According to r2SCAN+rVV10, In4Sb3As (P-43m) has a calculated band gap Eg of 0.00 eV.
According to HSE06, silicon monosulfide (SiS) (Pnma, #62) has a calculated band gap Eg of 0.35 eV.
At the r2SCAN level, GdCo4B (P6/mmm, #191) shows a calculated band gap Eg of 0.00 eV.
According to G0W0 with spin-orbit coupling, ZrCuSiAs-type LaZnAsO has a calculated band gap Eg of 1.52 eV. Experiment gives it a band gap of 1.5 eV (tetragonal ZrCuSiAs-type, quoted from earlier work).
At the HSE06 level, SrZn2O3 (Cmc2_1, #36) shows a calculated band gap Eg of 3.31 eV.
According to r2SCAN+rVV10, Zr4Co2In5 (P2/m) has a calculated band gap Eg of 0.00 eV.
At the HSE06 level, BaBe3O4 (P-62c) shows a calculated band gap Eg of 5.88 eV.
According to an optimally tuned hybrid with spin-orbit coupling, zircon-type LuVO4 (I41/amd) has a calculated band gap Eg of 5.11 eV. Measurements on it find a band gap of 3.8 eV (single crystal).
According to HSE06, NaSrBP2O8 (Cc) has a calculated band gap Eg of 7.12 eV.
At the HSE06 level, Mg2HgTe3 (Cmc2_1, #36) shows a calculated band gap Eg of 2.13 eV.
At the TASK level, Li3YAs2 (P-3m1, #164) shows a calculated band gap Eg of 1.06 eV.
At the DD-r2SCANH with spin-orbit coupling level, AlSiTe3 (P-31m, #162) shows a calculated band gap Eg of 1.45 eV.
According to HSE06, rhombohedral K2Sn2O3 (R-3m) has a calculated band gap Eg of 1.78 eV.
At the an optimally tuned hybrid with spin-orbit coupling level, AgZn2GaS4 (I-42m, #121) shows a calculated band gap Eg of 3.19 eV.
At the G0W0 with spin-orbit coupling level, BSe (R-3m) shows a calculated band gap Eg of 3.10 eV.
According to HSE06, AgZn2AlTe4 (I-42m, #121) has a calculated band gap Eg of 2.01 eV.